First-principles data

[MACE-MPA-0 (machine-learned potential)] Ba3Si4 (P42/mnm): enthalpy of formation = -0.42 eV per atom; vs experiment: formation enthalpy -355 kJ/mol, or -0.525 eV per atom (give or take 0.032, by Knudsen effusion)
[DFT (PBE)] KNaZn₂F₆ (Fm-3m, no. 225): enthalpy of formation = -2.49 eV per atom
[DFT (PBEsol)] Ga₂AlInO₆ (Cm, no. 8): enthalpy of formation = -2.14 eV per atom
[DFT (PBEsol)] In₃Al₂NAs₄ (R3m, no. 160): enthalpy of formation = -0.13 eV per atom
[revPBE] Ga₆P₃SbAs₂ (C2, no. 5) (remark: doubtful: it includes the strain energy of another functional's geometry): enthalpy of formation = -0.32 eV per atom
[SevenNet-l3i5 (machine-learned potential)] VSe (P6₃/mmc, no. 194): enthalpy of formation = -0.50 eV per atom
[DFT-LDA] Ti₂Sn₂S₇Se (Cm, no. 8) (remark: doubtful: it includes the strain energy of another functional's geometry): enthalpy of formation = -0.93 eV per atom
[DFT (r2SCAN)] SiAsPO₇ (P2₁, no. 4) (remark: doubtful: it includes the strain energy of another functional's geometry): enthalpy of formation = -1.96 eV per atom
[DFT (PBEsol)] Ba₂Si₃Ge (Imm2, no. 44): enthalpy of formation = -0.43 eV per atom
[DFT (PBEsol)] ZB InP: enthalpy of formation = -0.20 eV per atom; vs experiment: formation enthalpy -88.7 kJ/mol (298 K)
[DFT (r2SCAN)] Ba4Ti2PtO10 (Cmce) (remark: doubtful: it includes the strain energy of another functional's geometry): enthalpy of formation = -2.89 eV per atom
[DFT (r2SCAN)] SnGe₂S₂O₄ (P1, no. 1): enthalpy of formation = -1.23 eV per atom
[PET-OMat-S (machine-learned potential)] Ni₃Cd₂Sn₂ (C2/m, no. 12): enthalpy of formation = -0.07 eV per atom
[MACE-MPA-0 (machine-learned potential)] In2ScGaO6 (R3): enthalpy of formation = -2.25 eV per atom
[PET-OMat-S (machine-learned potential)] Mg₃P₂ (P-3m1, no. 164): enthalpy of formation = -0.65 eV per atom; vs experiment: Mg3P2 (Ia-3): formation enthalpy -464 kJ/mol (298 K)
[DFT-LDA] ZrTa2Ga9 (C2/m) (remark: doubtful: it includes the strain energy of another functional's geometry): enthalpy of formation = -0.33 eV per atom
[PET-OMat-S (machine-learned potential)] Zr2CoNiSi4 (Pm): enthalpy of formation = -0.54 eV per atom
[PBE+D3] InGaAl4P6 (C222) (remark: doubtful: it includes the strain energy of another functional's geometry): enthalpy of formation = -0.56 eV per atom
[DFT-LDA] TiTaSi₄ (F222, no. 22) (remark: doubtful: it includes the strain energy of another functional's geometry): enthalpy of formation = -0.63 eV per atom
[DFT (PBE)] chalcopyrite ZnGeAs2 (I-42d): enthalpy of formation = -0.16 eV per atom; vs experiment: formation enthalpy -73.2 kJ/mol
[DFT-LDA] Sn₄SiGe₃O₁₆ (Pmm2, no. 25) (remark: doubtful: it includes the strain energy of another functional's geometry): enthalpy of formation = -2.00 eV per atom
[DFT (PBE)] Li4MgHg3 (Im-3m): enthalpy of formation = -0.31 eV per atom
[DFT (PBE)] PdNb₂S₆, two-dimensional (2D) nanosheet: enthalpy of formation = -0.85 eV per atom
[DFT (PBE)] ZrTiNbN₃ (Imm2, no. 44) (remark: doubtful: it includes the strain energy of another functional's geometry): enthalpy of formation = -1.43 eV per atom
[DFT-LDA] In₄AlGa₃N₈ (Pm, no. 6): enthalpy of formation = -0.69 eV per atom
[DFT (PBE)] Li₂KAgF₄ (I-4, no. 82): enthalpy of formation = -2.37 eV per atom
[DFT (r2SCAN)] BaPbZrNbO₆ (I4/mmm, no. 139) (remark: doubtful: it includes the strain energy of another functional's geometry): enthalpy of formation = -2.85 eV per atom
[DFT (r2SCAN)] ullmannite-type NiSbSe (remark: doubtful: it includes the strain energy of another functional's geometry): enthalpy of formation = -0.30 eV per atom
[DFT (PBEsol)] HfTiO₄ (C2/m, no. 12): enthalpy of formation = -3.29 eV per atom; vs experiment: HfTiO4 (orthorhombic alpha-PbO2 type, disordered, Pbcn): formation enthalpy -2034 kJ/mol (powder, 298 K, oxide-melt solution calorimetry with tabulated oxide enthalpies)
[PET-MAD-S 1.6 (machine-learned potential)] Sb₂Se₃ (Pnma, no. 62) (remark: doubtful: it includes the strain energy of another functional's geometry): enthalpy of formation = -0.26 eV per atom; vs experiment: formation enthalpy -128 kJ/mol (at 298.15 K, by direct synthesis calorimetry)
[DFT (r2SCAN)] K₂NaNb₃S₉ (P3m1, no. 156) (remark: doubtful: it includes the strain energy of another functional's geometry): enthalpy of formation = -1.13 eV per atom
[DFT (PBEsol)] Al₂PAs (Cm, no. 8): enthalpy of formation = -0.50 eV per atom